- Ga3GdO6 (R3), +2.4% [0001] uniaxial strain: PET-OMat-S (machine-learned potential) (remark: without LO-TO splitting) highest zone-center phonon 620 cm⁻¹
- ordered Al0.5In0.5Se2 (C2/m): PET-OMat-S+D3(BJ) (machine-learned potential) volume 23.9 Å³ per atom
- NbSe2I2 (C2/m): r2SCAN+D3(BJ) lowest optical phonon at the zone centre (negative if imaginary) 49.78 cm⁻¹
- PbSc2RuO6 (R3): DFT-PBEsol computed band gap 0.00 eV
- In2LaCsI6 (R3), (0001) biaxial strain, ε = +1.6%: DFT-PBEsol lowest optical phonon at the zone centre (negative if imaginary) 21.16 cm⁻¹, mean electronic relative permittivity 4.628, long-wavelength refractive index (mean over directions) 2.151
- NiIr5 (P4/mmm), (110) biaxial strain, ε = -1%: vdW-DF density of states within about 0.2 eV of the Fermi level 1.163 states/eV per atom, energy relative to the unstrained cell 4.381 meV/atom, mean in-plane stress, positive in tension -5.071 GPa
- strontium zirconium oxide (R3c): PET-OMAD-S (machine-learned potential) volume 13.7 Å³ per atom; vs measured: SrZrO3 (Pnma): volume 13.79 Å³/atom (diffraction)
- L12 Ni3Ti (Pm-3m): DFT (LDA) elastic constant C44 139.2 GPa, Poisson's ratio (Hill average) 0.292, longitudinal speed of sound in a polycrystal 6.746 km/s, transverse speed of sound in a polycrystal 3.656 km/s, elastic Debye temperature 547.7 K
- Tl2MgCaBrCl5 (P1), at a pressure of 3 GPa: DD-r2SCANH computed band gap 5.49 eV
- AlGa2N3 (P63mc): B3PW91 computed band gap 4.19 eV; vs measured: AlGa2N3 (alloy, P63mc): band gap 4.09 eV (film, photoluminescence peak)
- Ga2CdSe2Te2 (C2): hybrid DFT (HSE06) computed band gap 1.90 eV
- ordered MgSe0.5Te0.5 (R-3m), (0001) biaxial strain, ε = -1.6%: DFT (r2SCAN) energy relative to the unstrained cell 4.863 meV/atom, mean in-plane stress, positive in tension -2.127 GPa